First-principles data

SevenNet-l3i5 (machine-learned potential) run on CN3Nb3V (No. 156) finished: lowest Γ-point phonon frequency excluding acoustic modes (imaginary reported as negative) = 95.64 cm^-1
PET-OMAD-S (machine-learned potential) run on AsGaSr (No. 156) finished: lowest Γ-point phonon frequency excluding acoustic modes (imaginary reported as negative) = 122.2 cm^-1, mean κ_lat (T = 300 K) = 4.571 W/(m·K), κ_L (⊥ c, 300 K) = 4.714 W/(m·K), κ_L along the c axis at 300 K = 4.285 W/(m·K), average κ_L at 300 K (isotopically pure) = 4.582 W/(m·K)
r²SCAN run on C2InKO6 (No. 148), +1.6% (0001) biaxial strain, out-of-plane dimension fixed finished: lowest Γ-point phonon frequency excluding acoustic modes (imaginary reported as negative) = 104.9 cm^-1, ε_∞ (isotropic average) = 2.593, polarization-averaged long-wavelength refractive index = 1.610, extraordinary minus ordinary refractive index = -0.230
GGA-PBEsol run on Ag2InS4Sc (No. 82) finished: lowest Γ-point phonon frequency excluding acoustic modes (imaginary reported as negative) = 31.10 cm^-1, ε_∞ (isotropic average) = 7.161, polarization-averaged long-wavelength refractive index = 2.676, extraordinary minus ordinary refractive index = 0.011
r²SCAN run on CdMnO3Zn (No. 164), lattice parameters set to MgCdZnO3 values finished: lowest Γ-point phonon frequency excluding acoustic modes (imaginary reported as negative) = 58.02 cm^-1
Stillinger-Weber (force field) run on CdSeTe2Zn2 (No. 3), ε_[010] = +1.2%, uniaxial (remark: doubtful: it relaxed to a cell whose proportions differ from the given one's by over 8%) finished: lowest Γ-point phonon frequency excluding acoustic modes (imaginary reported as negative) = -26.73 cm^-1
GGA-PBEsol run on Bi2CsHg2Rb (No. 99) finished: lowest Γ-point phonon frequency excluding acoustic modes (imaginary reported as negative) = 32.68 cm^-1
PET-OMat-S (machine-learned potential) run on Nb2CuCS2 (P3m1), -1.5% biaxial strain in the (11-20) plane, other dimensions held finished: lowest Γ-point phonon frequency excluding acoustic modes (imaginary reported as negative) = 87.39 cm^-1
r²SCAN run on Al3As5In2 (No. 119), at 4 GPa finished: lowest Γ-point phonon frequency excluding acoustic modes (imaginary reported as negative) = 48.30 cm^-1
GGA-PBEsol run on sodium wolframate (No. 121) finished: lowest Γ-point phonon frequency excluding acoustic modes (imaginary reported as negative) = 114.2 cm^-1, ε_∞ (isotropic average) = 2.279, polarization-averaged long-wavelength refractive index = 1.510, extraordinary minus ordinary refractive index = 0.026 [measured: Na2WO4 (Fd-3m): refractive index = 1.679 (powder, at 589 nm, grain immersion)]
PET-OMat-S (machine-learned potential) run on Ga3PSb2 (P3m1) finished: lowest Γ-point phonon frequency excluding acoustic modes (imaginary reported as negative) = 38.29 cm^-1
HSE run on Sc4Mo2AsTe (Cmmm) finished: lowest Γ-point phonon frequency excluding acoustic modes (imaginary reported as negative) = -151.5 cm^-1
vdW-DF-cx run on AgSc2Sn (No. 225) finished: lowest Γ-point phonon frequency excluding acoustic modes (imaginary reported as negative) = 100.8 cm^-1
PET-OMat-S (machine-learned potential) run on GeRu2Sn (No. 123) finished: lowest Γ-point phonon frequency excluding acoustic modes (imaginary reported as negative) = 84.69 cm^-1
GGA-PBEsol run on dithallium selenide (No. 164) finished: lowest Γ-point phonon frequency excluding acoustic modes (imaginary reported as negative) = 54.41 cm^-1
r²SCAN run on CdMn2TiO6 (R3), on the lattice of CdMn2SnO6 finished: lowest Γ-point phonon frequency excluding acoustic modes (imaginary reported as negative) = 113.7 cm^-1